| Compound | Symmetry | System | Functional | Remark | Volume [Å³/atom] | measured |
|---|---|---|---|---|---|---|
| scandium indium yttrium nitride Sc2In2YN5 | R3m, rhombohedral | - | LDA | - | 12.1 | - |
| barium indium germanide Ba2In3Ge | R-3m, rhombohedral | - | SCAN+rVV10 | - | 28.7 | - |
| barium niobium tin oxide Ba3NbSn2O9 | P-3m1, trigonal | - | AM05 | - | 14.8 | - |
| MgCdZn2S4 | Amm2 | - | GGA-PBEsol | - | 21.3 | - |
| F | Fmmm, orthorhombic | pressurized to 2 GPa | SevenNet-l3i5+D3(BJ) (machine-learned potential) | doubtful: it relaxed to a cell whose proportions differ from the given one's by over 8% | 11.5 | - |
| calcium bismuth hafnium oxide CaBi2HfO6 | R3, rhombohedral | (0001) in-plane biaxial strain of -2.4% | r²SCAN | - | 14.6 | - |
| orthorhombic Cu3Ge | - | - | PET-OMAD-S (machine-learned potential) | - | 12.2 | - |
| Mg2SiO4 | P-3m1, trigonal | uniaxial strain ε = -2.4% along [1-100] | SevenNet-l3i5 (machine-learned potential) | - | 10.7 | unstrained Mg2SiO4 (Pnma): volume 10.37 Å³/atom (298 K, diffraction) |